BaCaHfSnO6 (I-4) was studied in r2SCAN+D3(BJ)-ATM (remark: doubtful: the cell and its end members may not have kept one structure), where its formation energy referenced to the I-42m phases of BaCaHf2O6 and BaCaSn2O6 equals -11.44 meV/atom.
The (11-20) surface of SnGe3 (R3m) (6.4 Å film, hydrogen-capped) was studied in r2SCAN+D3(BJ)-ATM, where its E_vac − E_CBM equals 3.6 eV.
A (001) film of ZrTiO4 (about 8 Å thick ({001} on the underlying tetragonal axes), with Se for the outermost O) was studied in TPSS, where its valence band maximum below the vacuum level equals 6.3 eV.
AgAuCu2Al8 (C222) was studied in DFT-PBEsol (remark: doubtful: the cell and its end members may not have kept one structure), where its formation energy referenced to the Cmme phases of AuCuAl4 and AgCuAl4 equals -4.915 meV/atom.
Within DFT-PBEsol, the (111) Zr3Cd surface (Pm-3m) (thickness t = 10.1 Å) is found to have a density of states N(E) averaged over approximately EF ± 0.2 eV of 1.200 states/eV per atom.
Within WC, cubic strontium zirconium trioxide is found to have a cell volume per atom of 14 A^3/atom. Experimentally, SrZrO3 (Pnma) has a volume of 13.79 Å³/atom (diffraction).
Within DFT-PBEsol, IrCoSi2 (P21) is found to have a cell volume per atom of 12 A^3/atom.
SiCO4 (P1) was studied in DFT-PBEsol, where its electron effective mass m* equals 0.62 m0.
the (11-20) AlBAs2 surface (R3m) (thickness t = 16.4 Å) was studied in hybrid DFT (HSE06), where its calculated min. direct gap equals 1.350 eV.
Within DFT-PBE, boron substituting for carbon (site 4 of 4) in SnSi5C4Ge2 (P3m1) (substitution level 1/12) is found to have a density of states N(E) averaged over approximately EF ± 0.4 eV of 0.141 states/eV per atom.
Within DFT-PBEsol, AlIn3As4 (P-43m) is found to have an E_f of -0.2 eV/atom.
the (11-20) tantalum(III) nitride surface (P-6m2) (thickness t = 7.3 Å) was studied in DFT-PBE, where its density of states N(E) averaged over approximately EF ± 0.2 eV equals 0.549 states/eV per atom.
TaVN2 (Imm2) was studied in MACE-MPA-0 (machine-learned potential) (remark: without LO-TO splitting), where its highest phonon wavenumber at q = 0 (without LO–TO splitting) equals 471 1/cm.
Neutral palladium on the silicon site in PtPdSi (I-4m2) (pure-element reservoirs, 24-atom supercell) was studied in DFT-PBE (remark: doubtful: it includes the strain energy of another functional's geometry), where its defect formation energy equals 3.2 eV.
Mg4SnSiO8 (F-43m) was studied in DFT-PBE, where its E_f equals -2.5 eV/atom.
Within DFT-PBEsol, the (100) surface of EuMnCoAs2 (I-4m2) (3.9 Å film) (remark: doubtful) is found to have a density of states N(E) averaged over approximately EF ± 0.2 eV of 1.020 states/eV per atom, a degree of spin polarisation around EF of 72.82 % and a highest spin moment of any atom of 6.649 μ_B.